When In3Ga3As4Bi2 [No. 156] is calculated with r²SCAN, the volume is 29 Å³/atom.
When orthorhombic perovskite cadmium metastannate is calculated with GGA-PBEsol, the volume is 12 Å³/atom.
We ran HSE on Ga5N4Sb [No. 44] and found that its volume is 14 Å³/atom.
We ran SG4 on NbSe4 [No. 124] and found that its volume is 22 Å³/atom.
When CaPtCu2 [No. 160] is calculated with HISS, the volume is 19 Å³/atom.
We ran PET-OMat-S (machine-learned potential) on RbMgTlF4 [I4mm] (-2.4% biaxial strain in the (001) plane) and found that its volume is 17 Å³/atom.
We ran optB88-vdW on TaW3 [Cmcm] and found that its volume is 17 Å³/atom.
Experimentally, unstrained NaBr (Fm-3m) has a volume of 26.65 Å³/atom (305 K, diffraction). When rock-salt NaBr [Fm-3m] (+1% uniaxial strain along [110]) is calculated with DFT-LDA, the volume is 25 Å³/atom.
When Li2CdSiSe4 [No. 82] is calculated with r2SCAN50, the volume is 24 Å³/atom.
We ran r²SCAN on VAu [No. 129] and found that its volume is 15 Å³/atom.
When InGa2Si [No. 47] is calculated with GGA-PBEsol, the volume is 19 Å³/atom.
We ran r²SCAN on AuIn [No. 62] and found that its volume is 21 Å³/atom.
When magnesium germanium phosphide [No. 115] (uniaxial strain ε = -1.5% along [100]) is calculated with GGA-PBEsol, the volume is 22 Å³/atom.
We ran MACE-MPA-0 (machine-learned potential) on ordered In0.5Ga0.5As [No. 8] (under biaxial strain of -0.75% in the (001) plane) and found that its volume is 27 Å³/atom.
When AlLaPtAu [No. 160] is calculated with GGA-PBEsol, the volume is 21 Å³/atom.
When Cu2MnSbS4 [No. 121] is calculated with rMS-RPBEl, the volume is 21 Å³/atom.